Crystal	Symmetry	Case	Theory	Remark	Result	measured
(100) Ge1 Li2 Pb1 S4 surface	I-42m, No. 121	6.5 Å thick layer	DFT-r2SCAN	-	γ_surf 0.43 J m-2	-
(10-11) Au2 La1 surface	P6/mmm, No. 191	8.1 Å thick layer	DFT-r2SCAN	-	γ_surf 0.79 J m-2	-
(001) Bi1 Na1 O2 surface	C2/c, No. 15	7.2 Å thick layer	HSE06@PBE	-	electron affinity 2.89 eV	-
rutile-type zirconia	P42/mnm, No. 136	-	DFT-HSE06	-	calculated smallest direct gap 5.321 eV	ZrO2 (monoclinic, P21/c): smallest direct gap 5.3 eV (electron energy loss spectroscopy)
Hf3 S1 Se3 Te2	Cm, No. 8	isolated sheet, 2-layer slab	r2SCAN+D3(BJ)	-	cleavage energy Ecl 0.34 J m-2	-
L12 PtNi3	Pm-3m	(111) surface, 8.3 Å film	DFT-PBEsol	-	mean nearest-neighbour (NN) spacing 2.505 angstrom; distance between the top and bottom atomic planes of the slab 6.251 angstrom; separation of the closest pair of atoms 2.487 angstrom	-
La8 O4 S7 Se1	Pm, No. 6	-	DFT-PBEsol	-	calculated band gap Eg 1.89 eV	-
In4NPAs2	P1	Ge substituting for N, 1 in 4	DFT-PBE	-	cell parameter a 4.160 angstrom; cell length b 7.233 angstrom; unit-cell parameter c 7.273 angstrom; mean dopant-site bond length (CN = 4) 2.656 angstrom; change in average atomic volume 3.494 %	-
zinc-blende CdTe	F-43m	(110) surface, 9.1 Å film	DFT-PBEsol	-	calculated smallest direct gap 1.479 eV	bulk CdTe (F-43m): band gap 1.44 eV
Ga1 Sb1 Se2 Te1	R3m, No. 160	isolated sheet, 1 monolayer	DFT (LDA)	-	cleavage energy Ecl 0.35 J m-2	-
Hf1 Nb2 O8 Zr1	Pmm2, No. 25	neutral oxygen monovacancy (V_O) (site 4 of 6), relative to the pure elements, supercell of 24 atoms	DFT-PBE	doubtful: it includes the strain energy of another functional's geometry	defect formation enthalpy ΔHf 4.24 eV	-
(11-20) Pb2 S1 Se1 surface	R-3m, No. 166	8.6 Å thick layer	PET-OMat-S (machine-learned potential)	-	γ_surf 0.24 J m-2	-
Hf1 N2 O1 Si1	P21, No. 4	silicon-site gallium (Ga_Si), 1/6 substitution	DFT-r2SCAN	-	cell parameter a 5.877 angstrom; cell length b 5.140 angstrom; unit-cell parameter c 5.964 angstrom; mean dopant-site bond length (CN = 4) 1.884 angstrom; change in average atomic volume 2.419 %	-
NaCu2	Fd-3m	neutral Cu vacancy, 48-atom cell	DFT-r2SCAN	doubtful: the result may have an error that comes from the set-up or the analysis	avg. 1NN radial relaxation around the defect (+ outward, − inward) 0.086 angstrom	-
Nb1 Te8 W3	Pm, No. 6	neutral tellurium monovacancy (V_Te) (site 3 of 8), simulation box of 24 atoms	r2SCAN+D3(BJ)	-	avg. 1NN radial relaxation around the defect (+ outward, − inward) -0.022 angstrom; maximum change in position of a host atom 0.220 angstrom	-
C5 Ge1 Si5 Sn1	Cm, No. 8	-	DFT-PBE	-	E_mix (ref. SnSi5Ge6 and SnSi5C6, both Cm) 246.3 meV/atom	-
Al1 As3 Ga1 In1	Imm2, No. 44	-	DFT (LDA)	-	average electron effective mass 0.03 m_e	-
S5 Sb4 Te1	-	isolated sheet	PBEsol+D3(BJ)	doubtful: it includes the strain energy of another functional's geometry	mixing enthalpy ΔH_mix with respect to Sb2Te3 and Sb2S3 in the same 2D structure 23.03 meV/atom	-
(10-11) Cd1 Ir4 surface	R-3m, No. 166	9.5 Å thick layer	DFT-r2SCAN	-	calculated band gap Eg 0.00 eV	-
(100) Ag3 Al1 surface	I4/mmm, No. 139	8.0 Å thick layer	DFT-PBEsol	-	calculated band gap Eg 0.00 eV	-
Ge1 O4 Sn1	Pmn21, No. 31	neutral germanium monovacancy (V_Ge), simulation box of 24 atoms	DFT-PBE	-	net spin magnetic moment per cell 3.998 Bohr magnetons; largest local magnetic moment (spin contribution) 0.728 Bohr magnetons	-
Ga1 In1 S2	R3m, No. 160	isolated sheet, 4-layer slab	PBE+D3(BJ)	-	cleavage energy Ecl 0.30 J m-2	-
Pb1 Se2 Sn1 Te1	R3m, No. 160	tellurium-site iodine (I_Te), 1/7 substitution	rVV10	-	cell parameter a 4.231 angstrom; unit-cell parameter c 29.60 angstrom; mean dopant-site bond length (CN = 3) 3.343 angstrom; change in average atomic volume 0.949 %	-
Mn6Fe6Ga2AsP	I-42m	-	DFT-PBEsol	-	DOS near EF (about ±0.4 eV) 0.771 states/eV per atom; spin polarization near the Fermi level -2.74 %; largest local magnetic moment (spin contribution) 2.095 Bohr magnetons; E_mix (ref. Mn3Fe3GaAs and Mn3Fe3GaP, both P-4m2) 3.297 meV/atom	-